DFT results

formula; symmetry; case; functional; result; observed
NbWSe4; P-3m1; P_{Se} center (site 4 of 4), substituted fraction x = 1/24; PBE+D3(BJ); "cell length a 3.343 Å; length of lattice vector c 25.25 Å; ⟨dNN⟩ (dopant site, 3-fold coordination) 2.436 Å; relative change in volume per atom -0.432 %"; -
Ge2Sb2Se5; P-3m1; -; r2SCAN+rVV10; "cell length a 3.997 Å; length of lattice vector c 16.19 Å; crystal density 5.811 g/cm3; mean distance to the closest neighbouring atom 2.791 Å; average layer spacing d_avg 16.19 Å"; -
MoNiSi; F-43m; Al_{Si} center, substituted fraction x = 1/8; GGA-PBE; "cell length a 5.615 Å; ⟨dNN⟩ (dopant site, 4-fold coordination) 2.478 Å; relative change in volume per atom 0.594 %"; -
CuAl2S4; -; Ge_{Al} center (4-fold site) in a sheet, substituted fraction x = 1/8; GGA-PBEsol; "cell length a 3.528 Å; vertical distance between the top and bottom atoms 9.592 Å; ⟨dNN⟩ (dopant site, 4-fold coordination) 2.486 Å; change in the in-plane area per atom -1.173 %"; -
MnPS3; C2/m; Zn_{Mn} center, substituted fraction x = 1/6; rev-vdW-DF2; "cell length a 5.990 Å; lattice parameter b 10.39 Å; length of lattice vector c 6.706 Å; ⟨dNN⟩ (dopant site, 6-fold coordination) 2.570 Å; relative change in volume per atom -0.024 %"; -
H4CdZnO4; P2/m; Cu substituting for Zn, 1 in 4; r2SCAN+D3(BJ); "cell length a 4.531 Å; lattice parameter b 3.349 Å; length of lattice vector c 5.767 Å; relative change in volume per atom -0.784 %"; -
MoWS4; P-6m2; N_{S} center (next to 3 Mo), -1% biaxial strain in the (0001) plane, 1/16 doping; rev-vdW-DF2; "cell length a 3.119 Å; length of lattice vector c 12.34 Å; ⟨dNN⟩ (dopant site, 3-fold coordination) 1.996 Å; relative change in volume per atom -0.941 %"; -
ZnS; R3m; -; GGA-PBE; "cell length a 3.847 Å; length of lattice vector c 37.77 Å"; a = 3.82, c = 37.44 Å (12R, hexagonal axes)
GeSb2Te4; R3m; -; rev-vdW-DF2; "cell length a 4.282 Å; length of lattice vector c 41.21 Å"; -
LaYO3; P-3m1; N substituting for O (next to 4 Y), 1 in 18; DFT-LDA; "cell length a 3.762 Å; length of lattice vector c 11.67 Å; ⟨dNN⟩ (dopant site, 4-fold coordination) 2.256 Å; relative change in volume per atom 0.568 %"; -
V2CoNiSi2; P-4m2; Nb_{V} center, substituted fraction x = 1/8; GGA-PBE; "cell length a 3.871 Å; length of lattice vector c 5.481 Å; ⟨dNN⟩ (dopant site, 10-fold coordination) 2.629 Å; relative change in volume per atom 1.659 %"; -
FeCu4Al5; C2/m; -; GGA-PBEsol; "cell length a 11.93 Å; lattice parameter b 3.998 Å; length of lattice vector c 6.681 Å; crystal density 5.514 g/cm3; mean distance to the closest neighbouring atom 2.433 Å; β (conventional cell) 122.8 °"; -
perovskite-type RbNbO3; Amm2; -; GGA-PBEsol; "cell length a 3.984 Å; lattice parameter b 5.794 Å; length of lattice vector c 5.821 Å"; a = 3.994, b = 5.822, c = 5.865 Å (orthorhombic perovskite, single crystal, 293 K, single-crystal XRD, on the paper's own axes)
Bi3SbSe3Te3; Pm; -; PBE+D3(BJ); "cell length a 7.341 Å; lattice parameter b 4.236 Å; length of lattice vector c 10.08 Å; crystal density 7.477 g/cm3; mean distance to the closest neighbouring atom 2.940 Å; β (conventional cell) 104.1 °"; -
InGa2As3; R3; Si_{In} center (site 2 of 2), substituted fraction x = 1/4; GGA-PBEsol; "cell length a 7.067 Å; length of lattice vector c 19.98 Å; ⟨dNN⟩ (dopant site, 4-fold coordination) 2.391 Å; relative change in volume per atom -1.866 %"; -
YSc2InN4; Pmm2; C_{N} center (site 1 of 4), doped with 25% carbon, biaxially strained by +2% in the ordered crystal's own (001) plane; GGA-PBEsol; "cell length a 3.331 Å; lattice parameter b 4.715 Å; length of lattice vector c 6.574 Å; ⟨dNN⟩ (dopant site, 6-fold coordination) 2.366 Å; relative change in volume per atom 1.744 %"; -
TaInSe2; P3m1; -; GGA-PBEsol; "cell length a 3.389 Å; length of lattice vector c 9.230 Å"; -
WGeSi; Cmcm; -; GGA-PBEsol; "cell length a 4.610 Å; lattice parameter b 8.011 Å; length of lattice vector c 4.603 Å; crystal density 11.12 g/cm3; mean distance to the closest neighbouring atom 2.633 Å; shortest interatomic distance d_min 2.632 Å"; -
greenockite (CdS); -; P_{S} center, +0.75% biaxial strain in the (0001) plane, 1/18 doping; GGA-PBE; "cell length a 4.235 Å; length of lattice vector c 6.805 Å; ⟨dNN⟩ (dopant site, 4-fold coordination) 2.532 Å; relative change in volume per atom 0.123 %"; -
AgCuAs2Te2; Pmn2_1; P_{Te} center (next to 3 Ag and 1 As), substituted fraction x = 1/8; GGA-PBE; "cell length a 4.276 Å; lattice parameter b 12.63 Å; length of lattice vector c 5.963 Å; ⟨dNN⟩ (dopant site, 4-fold coordination) 2.393 Å; relative change in volume per atom -2.911 %"; -
Ta2Nb4C3N3; P3m1; Si substituting for C (site 3 of 3), 11.1% Si; GGA-PBE; "cell length a 3.069 Å; length of lattice vector c 16.60 Å; ⟨dNN⟩ (dopant site, 6-fold coordination) 2.402 Å; relative change in volume per atom 2.778 %"; -
CoSe; P-3m1; Cu_{Co} center, substituted fraction x = 1/18; GGA-PBEsol; "cell length a 3.572 Å; length of lattice vector c 5.098 Å; ⟨dNN⟩ (dopant site, 8-fold coordination) 2.501 Å; relative change in volume per atom 1.137 %"; -
RuIr; R-3m; -; GGA-PBEsol; "cell length a 2.684 Å; length of lattice vector c 13.18 Å; crystal density 17.77 g/cm3; mean distance to the closest neighbouring atom 2.684 Å; shortest interatomic distance d_min 2.684 Å"; -
W4Se7Te; P3m1; I_{Se} center (site 7 of 7), substituted fraction x = 1/21; r2SCAN+rVV10; "cell length a 3.339 Å; length of lattice vector c 26.79 Å; ⟨dNN⟩ (dopant site, 3-fold coordination) 2.815 Å; relative change in volume per atom 1.004 %"; -
Hf4ZrSe10; C2/m; -; r2SCAN+D3(BJ); "cell length a 13.98 Å; lattice parameter b 3.757 Å; length of lattice vector c 14.39 Å; crystal density 7.012 g/cm3; mean distance to the closest neighbouring atom 2.662 Å; β (conventional cell) 92.22 °"; -
Zn2SnGeO6; R3; Ga_{Ge} center, substituted fraction x = 1/4; GGA-PBEsol; "cell length a 5.160 Å; length of lattice vector c 13.67 Å; ⟨dNN⟩ (dopant site, 6-fold coordination) 1.992 Å; relative change in volume per atom 0.646 %"; -
MgZn2O3; P3m1; N_{O} center (site 3 of 6), with 16.7% nitrogen; GGA-PBE; "cell length a 3.283 Å; length of lattice vector c 16.09 Å; ⟨dNN⟩ (dopant site, 4-fold coordination) 2.038 Å; relative change in volume per atom 1.553 %"; -
cuprite (Cu2O); -; -; GGA-PBE; cell length a 4.325 Å; a = 4.27 Å
fcc Cu; -; Al_{Cu} center, substituted fraction x = 1/27; GGA-PBE; "cell length a 3.642 Å; ⟨dNN⟩ (dopant site, 12-fold coordination) 2.583 Å; relative change in volume per atom 0.859 %"; -
SnSi4C5; P3m1; -; GGA-PBEsol; "cell length a 3.174 Å; length of lattice vector c 13.05 Å"; -
rutile GeO2; P4_2/mnm; -1.6% biaxial strain in the (001) plane; GGA-PBEsol; "cell length a 4.359 Å; length of lattice vector c 2.915 Å"; unstrained GeO2 (P42/mnm): a = 4.407, c = 2.862 Å (powder)
CoAl; P6_3/mmc; -; GGA-PBEsol; "cell length a 2.683 Å; length of lattice vector c 7.689 Å; crystal density 5.952 g/cm3; mean distance to the closest neighbouring atom 2.469 Å; shortest interatomic distance d_min 2.469 Å"; CoAl (B2, Pm-3m): density = 6.14 g/cm³ (from lattice parameters)